| formula | space group | case | functional | result | observed |
|---|---|---|---|---|---|
| monoclinic titanium tungsten oxide (TiWO5) | C2 | - | r2SCAN+U | total magnetic moment per atom 0.00 μB per atom | - |
| (VO)2(SO4)2·H2O | P-1 | - | r2SCAN+U+rVV10 | formation energy from the elements -1.74 eV atom⁻¹ | - |
| monoclinic rubidium hafnium chloride (Rb5Hf24Cl29) | C2/m | - | r2SCAN+rVV10 | ρ 6.67 g cm⁻³; signed distance to the hull of all other phases (positive above) 43 meV atom⁻¹; atomization energy per atom 5.11 eV atom⁻¹; DOS(EF) 0.15 per eV per atom | - |
| rhombohedral HgSn(BO3)2 | R-3 | - | r2SCAN+rVV10 | electron DOS mass 0.45 mₑ; density of states effective mass of holes mdh 5.63 mₑ; smallest splitting between the lowest and next conduction bands near the conduction band minimum 3.32 eV; effective electron mass mn* in the direction of lowest mass 0.39 mₑ; heaviest principal electron mass 0.65 mₑ; absolute CBM offset between spin channels 0.00 eV | - |
| Nb3Sn | P4/mmm | - | r2SCAN | K0 162 GPa | Nb3Sn (Pm-3n): bulk modulus 160 GPa (300 K) |
| monoclinic potassium gadolinium iodide (K3GdI6) | C2 | - | an estimate of Ce³⁺'s light (PBEsol ΔSCF and a learned potential's force constants, scaled to measurement) | estimated Eem (Ce³⁺, 5d→4f) 3.24 eV | - |
| orthorhombic RbMo2O4F5 | Pnma | - | HSE06+D3 | volume per atom 15.6 A^3/atom | - |
| triclinic silver iron fluoride (AgFe2F7) | P-1 | - | r2SCAN | volume per atom 14.7 A^3/atom | - |
| rhombohedral Zr3ON | R-3 | - | r2SCAN | volume per atom 14.4 A^3/atom | - |
| orthorhombic barium silver telluride (BaAg2Te2) | Pnma | - | HSE06+D3 | computed band gap 1.54 eV | - |
| HgZn17PdTe18 | Pmn21 | - | r2SCAN | total magnetic moment per atom 0.00 μB per atom | - |
| orthorhombic Ba16Ag15Sb15PH | Amm2 | - | HSEsol | computed band gap 0.45 eV | - |
| Sr2CdWO6 | P21/c | (011) surface | r2SCAN | surface energy σ 1.12 J/m² | - |
| monoclinic protactinium copper arsenide (PaCu2As2) | C2/m | - | r2SCAN+rVV10 | volume per atom 18.6 A^3/atom | - |
| orthorhombic Ti-Cu-Zn-Ga compound Ti3Cu2ZnGa6 | Cmmm | - | r2SCAN+rVV10 | K0 131 GPa | - |
| TaMoO4 | Cmmm | - | r2SCAN | volume per atom 11.8 A^3/atom | - |
| monoclinic cesium gallium antimonide (Cs6GaSb3) | P2_1/m | elements: metals | r2SCAN+rVV10 | ΔE for the lowest-energy site swap of two unlike atoms 1.76 eV | - |
| YInHfS4 | Cmcm | - | r2SCAN | volume per atom 25.5 A^3/atom | - |
| tetragonal neodymium scandium germanide (NdScGe) | I4/mmm | - | r2SCAN | K0 71 GPa | - |
| cubic lead protactinium oxide (Pb2Pa2O7) | Fd-3m | (331)-oriented surface | r2SCAN+rVV10 | surface energy σ 0.89 J/m² | - |
| orthorhombic barium zinc oxide (BaZn3O4) | Ama2 | - | r2SCAN+rVV10 | total magnetic moment per atom 0.00 μB per atom | - |
| hexagonal Sr-Pt-Sn compound SrPtSn | P-62m | - | PBEsol | formation energy from the elements -0.82 eV atom⁻¹ | - |
| LiLa3GeS7 | P63 | (10-10) surface, against: water | band alignment in G0W0 (on r2SCAN's bands) | lower of the G0W0 driving forces for HER and OER on the most stable facet at pH 7 0.55 eV | - |
| cubic strontium lanthanum aluminum oxide (SrLa3Al4O12) | Im-3m | - | r2SCAN | formation energy from the elements -3.43 eV atom⁻¹ | - |